Task: estimate the r²SCAN result for Sr2BeO3 in Cmce.
Answer: enthalpy of formation -3.0 eV per atom

Task: estimate the r²SCAN result for the 119Sn Mössbauer spectrum of Sm3CuSnS7 in P63.
Answer: δ<sub>IS</sub> (Sn, rel. to CaSnO<sub>3</sub> or SnO<sub>2</sub>) 1.35 mm/s, Sn quadrupole splitting 0.24 mm/s, V<sub>zz</sub> at the Sn nucleus -2.95 ×10²¹ V/m² and asymmetry parameter η of the Sn EFG tensor 0.00

Q: What does r²SCAN give for tetragonal BaZnGa<sub>3</sub> in I4mm?
A: The real part of the dielectric constant at a wavelength of 633 nm is -3.6 and the imaginary dielectric function ε<sub>2</sub>(633 nm) is 21.

Task: estimate the r²SCAN+U+rVV10 result for trigonal KNaFe<sub>2</sub>Br<sub>8</sub> in P-3.
Answer: energy above the hull (EAH) 24 meV per atom and ρ<sub>calc</sub> 3.55 g/cm³

Q: What does r²SCAN give for ScRhIn2 in I4/mmm?
A: The enthalpy of formation is -0.6 eV per atom.

Task: estimate the HSE result for tetragonal Ca<sub>2</sub>ZnN<sub>2</sub> in I4/mmm.
Answer: theoretical band gap 1.6 eV
In the lab, it shows a band gap of 1.6 eV (crystalline Ca2ZnN2, powder).

Task: estimate the r²SCAN result for hexagonal Sr<sub>2</sub>Au<sub>3</sub>Ga<sub>6</sub> in P-62m.
Answer: bare plasma frequency ω<sub>pl</sub> 3.91 eV, RMS Fermi velocity 5.77 ×10⁵ m/s, resistivity–mean free path product (ρλ) 20.1 ×10⁻¹⁶ Ω m², minimum plasma frequency 3.46 eV, maximum plasma frequency 4.68 eV and ρλ product along the best axis 13.0 ×10⁻¹⁶ Ω m²

Q: What does r²SCAN give for monoclinic W<sub>2</sub>Rh<sub>4</sub>Pt<sub>3</sub> in C2/m?
A: The imaginary part of the dielectric constant due to interband transitions at 0.5 eV is 162, the imaginary part of the dielectric constant due to interband transitions at 0.75 eV is 90, the imaginary part of the dielectric constant due to interband transitions at 1 eV is 64, the imaginary part of the dielectric constant due to interband transitions at 1.25 eV is 49, the imaginary part of the dielectric constant due to interband transitions at 1.5 eV is 47 and the imaginary part of the dielectric constant due to interband transitions at 2 eV is 37.